Simulation summary

## Zn44Ni35Ca (#2)
r2SCAN results
density: 8.45 g/cm³
formation energy with respect to competing phases: 26 meV/atom
cohesive energy (E_coh): 3.10 eV atom⁻¹
total density of states (TDOS) at E_F: 0.28 per eV per atom

## Fe4ThP2 (#136), (201)-oriented surface
r2SCAN results
vacuum work function: 3.7 eV

## GeSi2 (#74)
the study of doping limits (r²SCAN, against HSE06's band edges) results
E_C − E_F at the n-type doping limit: -1.05 eV

## Sc2MgO4 (#227)
r2SCAN results
density: 3.54 g/cm³
formation energy with respect to competing phases: 45 meV/atom
cohesive energy (E_coh): 6.58 eV atom⁻¹

## TcPb15O16 (#107)
r2SCAN results
bulk elastic modulus: 24 GPa

## Sn7RhGa15PtO40 (#1)
r²SCANh results
E_f: -1.8 eV atom⁻¹

## Ti2LaRb2O6F (#139)
HSE06 results
volume per atom: 14 Å^3/atom

## pyrochlore Zr2Y2O7, (111)-oriented surface
PBEsol results
surface energy γ: 0.9 J m⁻²

## HfGa2-type Al2Ti
OFR2 results
volume per atom: 16 Å^3/atom
measured: Al2Ti (Cmmm): volume 16.09 Å³/atom (diffraction)

## Ta3Bi7O18 (#1)
r2SCAN results
bulk elastic modulus: 83 GPa

## GeSiS4 (I-4)
r2SCAN results
G: 19 GPa
tensile modulus: 46 GPa

## Ca5NaGeAsO2 (#51)
HSE06 results
theoretical electronic band gap: 0.7 eV

## Sn3Li (#166), (0001)-oriented surface
r2SCAN results
r2SCAN molecular adsorption energy of NH3: -0.76 eV

## NdTlO3 (#73)
HSE06 results
remark: 4f levels left out
theoretical direct band gap: 2.26 eV

## GaLiCs2As2 (#64)
HSE06+D3 results
E_f: -0.7 eV atom⁻¹

## GeS (I4/m)
r²SCAN+rVV10 results
magnetic moment: 0.0 Bohr magnetons per atom

## Mg2Cu (Fddd), (133) surface
r2SCAN results
surface energy γ: 1.1 J m⁻²

## BaMg(PO4)F (P21/c)
r2SCAN results
bulk elastic modulus: 57 GPa

## Bi2Sr9Te6 (#2), neutral vacant Te site (VTe)
r²SCAN+rVV10 results
change in net magnetic moment per vacancy: 0.00 μB

## Zr2Ti2N3 (Cmmm)
r2SCAN results
magnetic moment: 0.0 Bohr magnetons per atom

## Pd4CsSe2Cl4 (#111)
r2SCAN results
theoretical electronic band gap: 0.0 eV

## ordered Li2Hg0.5Cd0.5SnS4 (#6)
r²SCAN+rVV10 results
E_f: -0.9 eV atom⁻¹

## Ca20Si8O42C3 (#1)
r2SCAN results
E_f: -3.1 eV atom⁻¹

## tetradymite-type Sb2Te2Se
r2SCAN results
E_f: -0.2 eV atom⁻¹

## K2SeCl4 (#139)
G0W0 with spin-orbit coupling results
theoretical electronic band gap: 4.7 eV

## WNb3SnLu3O16 (#3)
r2SCAN results
magnetic moment: 0.0 Bohr magnetons per atom

## MgZn2As2 (P42/nmc)
r2SCAN results
E_f: -0.4 eV atom⁻¹

## ordered Rb0.5Na0.25Li0.25CaI3 (#12)
r²SCAN+rVV10 results
density: 3.68 g/cm³
formation energy with respect to competing phases: 31 meV/atom
cohesive energy (E_coh): 3.25 eV atom⁻¹

## Ga(OH)2Cl (P21/c)
r2SCAN results
bulk elastic modulus: 29 GPa

## PbRb2S3 (#12), (010)-oriented surface
r2SCAN results
valence band maximum below the vacuum level: 5.5 eV

## triclinic Mg2B2O5
a search for surface states (r²SCAN) results
theoretical portion of the bandgap spanned by surface states: 1.03 eV
theoretical energy by which filled surface states extend into the bandgap: 0.68 eV
theoretical intrusion of empty surface bands into the bulk gap: 0.35 eV

## YLaO2 (#99)
r2SCAN results
volume per atom: 24 Å^3/atom